Compound  Symmetry  Case  Functional  Result  expt.
ErS  F-43m  -1.5% biaxial strain in the (001) plane  PET-OMat-S (machine-learned potential)  strain energy per atom 2.799 meV per atom; average in-plane stress (tensile positive) -1.070 GPa  -
rhombohedral indium gallium phosphide (In3Ga2P5)  R3m, #160  (0001) in-plane biaxial strain of -1.5%  PBEsol  lattice parameter a 3.970 angstrom; cell parameter along the c axis 49.97 angstrom; density 4.665 g/cm^3; mean nearest-neighbour (NN) spacing 2.415 angstrom; shortest bond length from In to its first coordination sphere 2.486 angstrom; largest In–ligand distance in the first coordination shell 2.541 angstrom  -
rocksalt ZrN  Fm-3m, #225  pressure: 6 GPa  TPSS  V/N 11.8 A^3/atom  ZrN (Fm-3m) at ambient pressure: volume 11.99 Å³/atom (diffraction)
rhombohedral W-Mo compound W3Mo  R-3m, #166  (0001) in-plane biaxial strain of +2%  PW91  theoretical energy band gap 0.00 eV  -